crystal & space group & case & experiment & theory & remark & calculated E$_g$ [eV] \\
\hline
KLi$_2$Sb (potassium lithium antimonide) & - & (010) surface slab, ~14 Å thick, indexed on the ordered crystal's axes, outermost Li replaced by In & - & GW (G₀W₀@PBE) & - & 1.57 \\
Ni$_3$GeSe$_4$(100) & #121 & 8.1 Å thick & - & PBEsol & - & 0.00 \\
Au-In compound AuIn & - & (001) surface slab, ca. 13 Å thick & - & HISS+SOC & - & 0.00 \\
Sc-Rh-Ni compound Sc$_3$RhNi$_2$ & #123 & (110) surface plane, 8.9 Å thick & - & HSE06 & - & 0.00 \\
AgIn$_5$Se$_8$ (silver indium selenide) & #111 & - & band gap 1.1 eV (polycrystal, UV-vis absorption edge) & SCAN & - & 0.59 \\
InAl$_2$As$_3$ (indium aluminum arsenide) & #31 & - & - & HSE06 & - & 1.62 \\
Sr$_2$N$_2$F & #15 & - & - & optB88-vdW & - & 0.00 \\
RaCd2As2 & P-3m1 & - & - & HSE06 & - & 0.70 \\
CoSi (cobalt silicide) & #62 & (100) surface plane, 7.9 Å thick & - & r2SCAN & - & 0.00 \\
In$_2$CaTe$_2$S$_2$ & #5 & - & - & HSE06 & - & 2.45 \\
KRuO3 & P21/c & - & - & N12-SX & - & 2.18 \\
V-Ir-Cu-Ga compound VIrCuGa & #216 & (110) surface plane, 10.5 Å thick & - & PBEsol & - & 0.00 \\
LaBiO4 & C2/c & (001) surface, 10.3 Å film & - & HSE12 & - & 2.71 \\
Cu2NiSiO5 & C2/m & - & - & HSE06 & - & 3.05 \\
YSc$_3$AlN$_5$ (yttrium scandium aluminum nitride) & #44 & - & - & evGW0@PBEsol & - & 1.20 \\
CdI2-type VBr$_2$ & #164 & 2D slab, layer count 1 & - & HISS & not the ground state & 5.21 \\
HoTlS$_2$ (holmium thallium sulfide) & #166 & - & - & MS-PBEl & not the ground state & 0.18 \\
Al2Se5 & C2/m & sheet, 4 layers & - & r2SCAN & - & 1.65 \\
Nb2MoNi & P4/mmm & - & - & HSE06 & - & 0.00 \\
TlHgCl3 & Pnma & (001) surface, 13.9 Å film & bulk TlHgCl3 (Pnma): band gap 2.74 eV (single crystal, 292 K, optical absorption edge) & MS1 & - & 3.09 \\
ordered Hf$_{0.75}$Ti$_{0.25}$Se$_2$ & #164 & - & - & LDA & - & 0.00 \\
ordered Sn$_{0.5}$Ge$_{0.5}$SSe & #11 & 2D slab, layer count 1 & - & HSE06 & - & 1.15 \\
NaBeP (sodium beryllium phosphide) & #194 & - & - & HSE06 & - & 2.16 \\
Cu$_2$O$_3$ (copper oxide) & #43 & (010) surface plane, 5.9 Å thick & - & PBEsol & doubtful: the gap is so narrow that the bands may be crossed or inverted & 0.03 \\
LaPdSi & P63/mmc & (11-20) surface, 4.2 Å film & - & HSE12s & - & 0.00 \\
Pt$_2$GeSi$_2$(010) & #11 & 5.4 Å thick & - & HSE06 & - & 0.00 \\
Ga$_3$AlIn$_2$Te$_5$Se & #8 & - & - & rev-vdW-DF2 & - & 0.76 \\
Ni$_2$ZnLi$_3$Na$_3$O$_6$ & #157 & - & - & r2SCAN & - & 0.00 \\
TaPdTe$_5$ (tantalum palladium telluride) & #63 & 2D slab, 2-layer slab & bulk TaPdTe5 (layered orthorhombic, Cmcm): band gap 0 eV (metallic, no gap) & HSE12 & - & 0.00 \\
Ca2PbSnO6 & P21/c & - & - & HSE06 & - & 2.80 \\
RuIrCo3 & - & (010) film, about 7 Å thick (on the ordered crystal's own axes) & - & HSE06 & - & 0.00 \\
BiFe$_2$SbO$_8$ & #71 & - & - & HSE06 & not the ground state; doubtful & 1.58 \\